Experimentally, unstrained CdO (rocksalt, Fm-3m) has a highest zone-centre phonon of 262 cm⁻¹ (infrared measurements). When CdO [F-43m] (+2% biaxial strain in the (110) plane, other dimensions held) is calculated with MACE-MPA-0 (machine-learned potential) (remark: without LO-TO splitting), the maximum zone-center phonon frequency (no LO-TO splitting) is 283 cm-1.

When ZrSi5Ge6 [Cm] is calculated with SevenNet-l3i5 (machine-learned potential) (remark: without LO-TO splitting), the maximum zone-center phonon frequency (no LO-TO splitting) is 396 cm-1.

When ordered Al0.25In0.5Ga0.25As [P-42m] (uniaxial strain ∥ [001]: +0.8%) is calculated with r2SCAN meta-GGA (remark: without LO-TO splitting), the maximum zone-center phonon frequency (no LO-TO splitting) is 338 cm-1.

When BaMg2Bi2 [P-3m1] (+1.5% equibiaxial strain in (0001)) is calculated with PET-OMAD-S+D3(BJ) (machine-learned potential) (remark: without LO-TO splitting), the maximum zone-center phonon frequency (no LO-TO splitting) is 225 cm-1.